According to r²SCAN+D4, Cd2ZnS3 (Imm2) has a calculated electronic band gap of 1.8 eV.
According to GW (G0W0 from PBE), B2NP (R3m, #160) (+3% biaxial strain parallel to (0001)) has a calculated electronic band gap of 1.6 eV.
At the GW (G0W0 from PBE) level, rutile germanium dioxide (P4_2/mnm, #136) (shear strain of +4.5% between the [100] and [001] directions) shows a calculated electronic band gap of 3.0 eV. As measured, unstrained GeO2 (rutile, P42/mnm) has a band gap of 4.6 eV.
At the GGA-PBE level, GeHf2O8Si (I-4, #82) (+3% biaxial strain in (110), no Poisson relaxation) shows a calculated electronic band gap of 4.0 eV.
According to r²SCAN, rock-salt YN (Fm-3m) has a calculated electronic band gap of 0.6 eV. When it is measured, the band gap is 1.5 eV.
At the PBE+D3(BJ) level, B4N3P (Pmm2, #25) shows a calculated electronic band gap of 0.4 eV.
At the r²SCAN level, As2CoIrO6 (P4mm, #99) shows a calculated electronic band gap of 0.0 eV.
At the HSE06@PBE level, MgCdS2 (P3m1) shows a calculated electronic band gap of 2.9 eV.
According to PW91, In2SbAs (P-4m2) (on the lattice of Ga2SbAs) (remark: doubtful: the gap is so narrow that the bands may be crossed or inverted) has a calculated electronic band gap of 0.0 eV. In the lab, InAs0.50Sb0.50 (alloy, zinc blende, F-43m) shows a band gap of 0.11 eV (film, 5 K, magneto-infrared transmission).
According to HSE, B1 potassium fluoride has a calculated electronic band gap of 8.3 eV. When it is measured, the band gap is 10.9 eV (rocksalt, 80 K, direct, Γ15(3/2)-Γ1 interband threshold, optical absorption).
At the PW91 level, Hf2InLiO6 (Pmm2, #25) shows a calculated electronic band gap of 2.0 eV.
According to PW91, Al3GaSe4 (I-42m, #121) (in the unit cell of GaAl3Te4) has a calculated electronic band gap of 0.0 eV.
At the GW (G0W0 from PBE) level, cubic perovskite cesium cadmium fluoride shows a calculated electronic band gap of 5.9 eV.
According to LDA (VWN)+SOC, V2MoRu (Fm-3m) (at 3 GPa) has a calculated electronic band gap of 0.0 eV.
According to r²SCAN, PbSe2Sn (R-3m, #166) (remark: doubtful: the gap is so narrow that the bands may be crossed or inverted) has a calculated electronic band gap of 0.1 eV.
According to HSE06@PBE, an isolated sheet of indium monotelluride has a calculated electronic band gap of 2.0 eV.
According to PBE0, NaCrP2S7 (C2) has a calculated electronic band gap of 3.6 eV.
At the GGA-PBE level, CdO8W2Zn (P2, #3) (-0.8% uniaxial strain parallel to [100]) shows a calculated electronic band gap of 2.9 eV.
At the PBE0 level, NbP2Ta (Pc, #7) (-2% biaxial strain parallel to (001)) shows a calculated electronic band gap of 0.0 eV.
At the GLLB-SC level, As2Ga3P (Imm2, #44) shows a calculated electronic band gap of 1.6 eV.
According to GGA-PBE, alpha-cesium tin iodide (Pm-3m, #221) (-0.8% uniaxial strain parallel to [001]) has a calculated electronic band gap of 0.5 eV.
According to AM05, CuIn4 (I4/mmm, #139) has a calculated electronic band gap of 0.0 eV.
At the rSCAN level, CHfNNb (P3m1, #156) shows a calculated electronic band gap of 0.0 eV.
At the HSEsol level, MoSTe (P6_3mc, #186) shows a calculated electronic band gap of 0.8 eV.
At the GGA-PBEsol level, GeS (R3m) (-2% uniaxial strain along [0001]) shows a calculated electronic band gap of 0.2 eV. As measured, unstrained GeS (phase not stated) has a band gap of 1.65 eV (direct).
At the HSEsol level, cesium tin(IV) iodide (Fm-3m, #225) (+1.5% biaxial strain in (001), no Poisson relaxation) shows a calculated electronic band gap of 0.7 eV.
At the HSE03 level, cubic perovskite lead titanate shows a calculated electronic band gap of 2.5 eV.
At the GGA-PBEsol level, ZrMoN2 (P-6m2) (+1% biaxial strain in the (0001) plane, other dimensions held) shows a calculated electronic band gap of 0.0 eV.
At the HSE06@PBE level, Ge2O8SiZr (P3, #143) shows a calculated electronic band gap of 5.4 eV.
At the GGA-PBEsol level, Mn3Sc3Sn2 (P-6m2, #187) shows a calculated electronic band gap of 0.0 eV.
At the B3LYP level, N4SiZr2 (Pm, #6) shows a calculated electronic band gap of 3.4 eV.
At the HSE level, yttrium oxide (P-3m1, #164) (in the unit cell of Gd2O3) shows a calculated electronic band gap of 5.6 eV. Measurements on unstrained Y2O3 (Ia-3) find an optical gap of 5.61 eV (polycrystal, Tauc analysis of the UV absorption edge).